DFT results

[HLE17] Be3HgS4 (No. 215): electron effective mass m* = 0.27 m_e
[PET-OMat-S (machine-learned potential)] BaHg2BiSb (No. 11): softest optical mode frequency at q = 0 (negative if unstable) = 17.06 cm-1
[r2SCAN meta-GGA] ordered BeGeP1.5As0.5 (No. 5): polycrystalline transverse sound velocity = 4.207 km s⁻¹, θD^el = 527.1 K
[GW (G0W0 from HSE06)] ordered SnPbS0.5Se1.5 (No. 156): computed band gap = 1.44 eV
[HSE06 hybrid DFT] NaCu2VS4 (No. 111) (remark: doubtful): mh* (harmonic average over directions) = 0.758 m_e
[HSE12s] MgZr3Pt2 (P4/mmm): computed band gap = 0.00 eV
[DFT (PBEsol)] SrAs2Se3S (P1), P1 order with 36% unlike pairs: computed band gap = 0.86 eV
[DFT-LDA] cinnabar CdTe (P3121), +3.6% shear strain between [11-20] and [0001]: median optical transition energy = 3.180 eV, E_strained − E_unstrained = 2.511 meV per atom, τ_shear = 0.750 GPa
[PET-OMAD-S (machine-learned potential)] Ca2Ir2Pb (No. 71): softest optical mode frequency at q = 0 (negative if unstable) = 59.07 cm-1
[DFT (PBEsol)] NaLiBeGeSe4 (No. 82), +1% axial strain in the [001] direction: computed band gap = 2.00 eV
[DFT-LDA] Mn5MoSi2 (No. 115): total magnetic moment per atom = 0.00 Bohr magnetons per atom
[DFT (PBEsol)] Rb2PuO2Cl4 (C2/m), +1.6% biaxial strain in the (001) plane: a-axis lattice constant = 11.59 Å, cell parameter along the b axis = 7.556 Å, c-axis lattice parameter = 5.516 Å, theoretical density = 4.073 g cm⁻³, average distance from each atom to its closest neighbor = 2.506 Å, minimum first-shell distance around Pu = 1.748 Å; vs lab value: Rb2PuO2Cl4 (C2/m): a = 11.383, b = 7.534, c = 5.503 Å (100 K, X-ray diffraction, on the paper's own axes)